PBE+D3(BJ) run on Al2B4N3P3 [No. 8] finished: minimum first-shell distance around P = 1.767 Å, longest center-to-vertex distance in the P coordination polyhedron = 1.873 Å
vdW-DF-cx run on BaSrTi2O6 [No. 8], +1.6% biaxial strain in the (010) plane finished: calculated minimum direct band gap = 2.598 eV; vs lab value: BaSrTi2O6 (alloy, Pm-3m): smallest direct gap = 3.96 eV (film, optical transmittance)